Calculated properties

Mg2Al5In (C222) was studied in TM, where its N(E) within ~0.4 eV of E$_{F}$ equals 0.385 states/eV per atom and its ΔH$_{mix}$ relative to MgIn$_{3}$ (I4/mmm) and MgAl$_{3}$ (I4/mmm) equals 38.24 meV atom⁻¹.
orthorhombic HfZr$_{3}$CN$_{3}$ (No. 38) was studied in PET-MAD-S 1.6 (machine-learned potential), where its isotropic shear modulus μ (Hill approximation) equals 149.8 GPa, its Young's modulus (Voigt–Reuss–Hill average) equals 365.1 GPa, its Hill-averaged Poisson ratio equals 0.219, its polycrystalline longitudinal sound velocity equals 6.966 km/s, its v$_{t}$ (polycrystal) equals 4.180 km/s and its Θ$_{D}$ (elastic) equals 597.1 K.
monoclinic Cd$_{4}$Mg$_{2}$S$_{3}$Se$_{3}$ (No. 8) was studied in HSE06 hybrid DFT, where its computed minimum direct energy gap equals 1.474 eV.
Within r2SCAN meta-GGA, rhombohedral ZnAuNiY (No. 160) is found to have a computed bandgap energy of 0.00 eV.
trigonal SnYCsCl$_{6}$ (No. 149) (under biaxial strain of -0.75% in the (0001) plane) was studied in HSE06 hybrid DFT, where its computed bandgap energy equals 4.83 eV.
double perovskite RuLa$_{2}$LiO$_{6}$ was studied in SOGGA (remark: not the ground state), where its maximum site-projected spin moment equals 1.877 μB. Experimentally, it has an ordered moment of 2.2 μB (for Ru, give or take 0.2, by neutron diffraction).
Within DD-r2SCANH, zincblende BN (strained +0.75% in shear between [110] and [001]) is found to have a computed bandgap energy of 6.69 eV. Experiment gives unstrained BN (cubic, F-43m) a band gap of 6.4 eV.
Within AM05, wurtzite AlSb is found to have a V/N of 29.7 Å³ per atom. When AlSb (F-43m) is measured, the volume is 28.86 Å³/atom (diffraction).
Within DFT (PBEsol), tetragonal Cu$_{2}$SrTe$_{2}$ (No. 139) (remark: doubtful: the gap is so narrow that the bands may be inverted) is found to have an average electron effective mass of 0.21 m_0.
Rb2SeF4Br2 (I4/mmm) was studied in PBEsol+D3(BJ), where its direction-averaged optical dielectric constant equals 3.151, its orientationally averaged refractive index in the long-wavelength limit equals 1.775 and its birefringence (n$_{e}$ − n$_{o}$) equals 0.614.
monoclinic BiSn$_{6}$Au$_{3}$Sb$_{2}$ (No. 12) was studied in r2SCAN+SOC (remark: doubtful: it includes the strain energy of another functional's geometry), where its E$_{f}$ equals -0.02 eV/atom.
Within r2SCAN meta-GGA, trigonal AlB$_{2}$N$_{3}$ (No. 156) is found to have a lattice constant a of 2.751 angstrom, a lattice parameter c of 6.761 angstrom, a ρ of 3.397 g/cm3 and an average nearest-neighbor distance ⟨d$_{NN}$⟩ of 1.591 angstrom.